* InTlP₂Se₆ [P-1, no. 2]: B3LYP (remark: it relaxed far from the starting structure) V/N 35.6 A^3/atom [experiment: volume = 26.06 Å³/atom (175 K, diffraction)]
* Ba3P3O10Cl [Pca21]: vdW-DF-cx V/N 16.4 A^3/atom [experiment: volume = 16.64 Å³/atom (293 K, diffraction)]
* cubic EuF₂: optB88-vdW V/N 16.5 A^3/atom [experiment: volume = 16.23 Å³/atom (diffraction)]
* Hg₃AsS₄Cl [P6₃mc, no. 186]: r²SCAN+rVV10 V/N 24.1 A^3/atom
* hexagonal Laves phase Fe₂Nb: B3LYP V/N 14.5 A^3/atom
* HgYCsSe₃ [Cmcm, no. 63]: r²SCANh V/N 31.9 A^3/atom [experiment: volume = 30.65 Å³/atom (153 K, diffraction)]
* LuCo3 [R-3m]: LDA V/N 12.6 A^3/atom
* Cr2AlC MAX phase [P63/mmc]: r²SCAN, at 300 K with vibrations V/N 11.4 A^3/atom
* diamond-cubic Ge: revTPSS V/N 22.9 A^3/atom [experiment: volume = 22.64 Å³/atom (298 K, diffraction)]
* sulvanite VCu₃S₄: PBE+D3 V/N 18.7 A^3/atom [experiment: volume = 19.59 Å³/atom (diffraction)]
* sphalerite-type CdTe: r²SCAN+D3 V/N 34.7 A^3/atom [experiment: volume = 34.01 Å³/atom (diffraction)]
* cubic double perovskite WZnBa₂O₆: AM05 V/N 13.3 A^3/atom [experiment: volume = 13.37 Å³/atom (diffraction)]
* perovskite ScTbO₃: LDA V/N 11.8 A^3/atom [experiment: volume = 12.39 Å³/atom (diffraction)]
* beta-AlLi: PBE+D3 V/N 15.1 A^3/atom
* cubic RbBH₄ [F-43m, no. 216]: HSE06+D3 V/N 13.2 A^3/atom
* CdSmCsSe₃ [Cmcm, no. 63]: r²SCAN V/N 32.9 A^3/atom [experiment: volume = 31.66 Å³/atom (153 K, diffraction)]